Calculated properties

Compound  Space group  Method  Calculated minimum direct band gap [eV]  experimental value
Lu3B5O12  Pmna  hybrid DFT (HSE06)  7.21  -
BaMn2Sb2  I4/mmm  hybrid DFT (HSE06)  1.08  band gap 0.41 eV (tetragonal ThCr2Si2-type, four-probe electrical resistivity)